DFT results

Calculations on the (100) surface of CdAl12Sn5O24 (space group Pm) with r2SCAN (remark: may be polar) yield a surface energy of 1.00 J/m^2.

Calculations on trigonal CoS4Ti2 (0001) (space group P-3m1, no. 164) (slab: large) with r2SCAN yield a meta-GGA (r2SCAN) adsorption energy for *H of 0.46 eV, a r²SCAN adsorption energy of OH of 0.06 eV and a r2SCAN adsorption energy of H relative to that of OH of 0.40 eV.

Calculations on the (10-10) surface of NaAgSc2O4 (space group P63/mmc) with r²SCAN+rVV10 yield a semilocal EA of 2.46 eV and a VBM depth below vacuum (semi-local functional) of 5.66 eV.

With r2SCAN, we obtain for triclinic cobalt pyrovanadate (space group P-1, no. 2) a magnetization M of 0.00 μB/atom.

Calculations on tetragonal In2Mg (space group I41/amd, no. 141) (no spin) with r²SCAN+rVV10 yield an atomic volume of 23.4 Å^3/atom.

With r²SCAN+U+rVV10, we obtain for Fe2Cr3O12 (space group Pbcn) a formation energy from the elements of -1.59 eV/atom.

With HSE06, we obtain for monoclinic Al3Ge2LiNa6O12 (space group Pc, no. 7) a calculated bandgap of 4.49 eV.

Calculations on Ba2PCl (space group R-3m) with r²SCAN+rVV10 yield a modulus of rigidity (G) of 18 GPa and an elastic modulus of 46 GPa.

Calculations on the neutral Vac_N defect in wurtsalt N2ZnZr (N-rich) with r2SCAN yield a defect formation energy of 3.27 eV.

Calculations on monoclinic B4C4Li2Mg (space group P2/c, no. 13) with G0W0@r²SCAN yield a calculated fundamental band gap from G₀W₀ of 2.01 eV.

Calculations on triclinic Al5Ba2LiMg2N8 (space group P-1, no. 2) with HSE06 yield a formation energy from the elements of -1.12 eV/atom.

With r2SCAN, we obtain for monoclinic N4Ti5 (space group C2/c, no. 15) a magnetization M of 0.00 μB/atom.

Calculations on triclinic Al7IrO48W12 (space group P1, no. 1) with r2SCAN (remark: the magnetic order is undecided) yield a magnetization M of 0.03 μB/atom.

Calculations on orthorhombic BaCe4O6 (space group Cmcm, no. 63) with PBEsol yield an atomic volume of 15.8 Å^3/atom.

Calculations on orthorhombic AlAsGe2O16Ti4 (100) (space group Cmmm, no. 65) with r²SCAN+rVV10 yield a semilocal EA of 6.02 eV and a VBM depth below vacuum (semi-local functional) of 7.73 eV.

With G0W0 with the Bethe-Salpeter equation (from r²SCAN), we obtain for InOCl (space group Pmmn) (remark: estimated for the indirect exciton, with the direct one at 4.20 eV) a calculated Eg^opt (G0W0+BSE) of 3.93 eV.

With r²SCAN+rVV10, we obtain for trigonal germanium monosulfide (space group P3m1, no. 156) an atomic volume of 22.6 Å^3/atom. Measurements on GeS (Pnma) find a volume of 20.54 Å³/atom (diffraction).

Calculations on orthorhombic gadolinium zirconate (space group Amm2, no. 38) with r2SCAN yield a crystallographic density Dx of 6.93 g cm⁻³, an energy above the convex hull of competing phases of 22 meV atom⁻¹ and an E_coh of 7.32 eV/atom.

Calculations on tetragonal O4PoSi (space group I41/amd, no. 141) with HSE06 yield a calculated bandgap of 5.13 eV.

With r2SCAN, we obtain for cubic CoFeGaNi (210) (space group F-43m, no. 216) a surface energy of 2.25 J/m^2.

Calculations on the (0001) surface of MgWN2 (space group P63/mmc) with r2SCAN (remark: may be polar) yield a surface energy of 3.72 J/m^2.

With r2SCAN, we obtain for the (100) surface of ScHf5Pd16Si7 (space group I4mm) a surface energy of 1.72 J/m^2.

Calculations on hexagonal Bi4CsInZr3 (space group P6/mmm, no. 191) with r²SCAN+rVV10 (remark: the magnetic order is undecided) yield a maximum atomic magnetic moment μ_max of 0.22 μ_B, a μ0M of 0.05 T, an abs(P(EF)) of 27 % and an energy change from FM to the most stable non-FM ordering of 0.0 meV per magnetic atom.

Calculations on trigonal GeTe3Y (space group P-31m, no. 162) with r2SCAN yield a formation energy from the elements of -0.89 eV/atom.

Calculations on rhombohedral GaNb4S8 (space group R3m, no. 160) with HSE06 yield a calculated bandgap of 0.63 eV. In the lab, GaNb4S8 (cubic lacunar spinel, F-43m) shows a band gap of 0.13 eV (single crystal, 300 K, infrared reflectivity).

With r2SCAN, we obtain for monoclinic zirconium pyroarsenate (space group P21, no. 4) an electronic contribution to the dielectric constant from r2SCAN of 2.92.

With r²SCAN+rVV10, we obtain for rhombohedral F3H3HgO (11-20) (space group R3c, no. 161) a VBM depth below vacuum (semi-local functional) of 8.16 eV and a semilocal EA of 5.76 eV.

With r2SCAN, we obtain for tetragonal Co6GeSi (space group I41/amd, no. 141) a maximum atomic magnetic moment μ_max of 1.85 μ_B, a μ0M of 1.17 T, an abs(P(EF)) of 44 % and an energy change from FM to the most stable non-FM ordering of 124 meV per magnetic atom.

Calculations on interstitial Ag in In4SnSe2S6 (space group Cm) with r²SCAN+rVV10 (remark: may include the filling of a band) yield an E_bind (single Ag interstitial) of 0.08 eV.

Calculations on pseudobrookite-type aluminum titanate (ion: Cu, by: interstitial, directions: 1) with a search for hops corrected in HSE06 (with a learned potential, which alone relaxed some or all structures) yield a copper interstitial migration energy along the most favorable pathway (HSE06) of 1.12 eV.

Calculations on LiYMg6 (space group P-43m) with r2SCAN yield a formation energy from the elements of 0.00 eV/atom.

With r²SCAN+U, we obtain for monoclinic LuMnO6Sm2 (space group P21/c, no. 14) a formation energy from the elements of -3.40 eV/atom.